Simulation summary

Compound, Symmetry, Theory, Volume [A^3/atom], measured
Rb3Ca2MgBi3, "Cmme, orthorhombic", r²SCAN+rVV10, 40, -
KBaCd2Tl2, "P6_3/mmc, hexagonal", r2SCAN, 34, -
K2RuSbO6, R3, r2SCAN, 15, -
MnFeF5, "Cc, monoclinic", r²SCAN+U, 12, -
YFe2GeSi, "I4mm, tetragonal", r2SCAN, 16, -
Ti3SnB4, R-3m, r2SCAN, 11, -
Cu2MoSe4, "I-42m, tetragonal", optB86b-vdW, 23, -
disodium disulfate, "C2, monoclinic", r2SCAN, 13, Na2S2O7 (P-1): volume 12.47 Å³/atom (diffraction)
EuCO3, R3m, r2SCAN, 13, -
RbTaReO6, "Cm, monoclinic", r²SCAN+rVV10, 15, -
Sc2NiPt, "Fm-3m, cubic", r2SCAN, 17, -
MoOF2, "Imma, orthorhombic", r²SCAN+U, 16, -
mercury(II) selenide, "P6_3/mmc, hexagonal", PBE, 25, HgSe (F-43m): volume 28.15 Å³/atom (diffraction)
LiZnNiF6, "Cmm2, orthorhombic", r²SCAN+U, 11, -
TaPd, P4/nmm, PBE, 17, -
MoCr2C2, Pnma, PBE, 10, -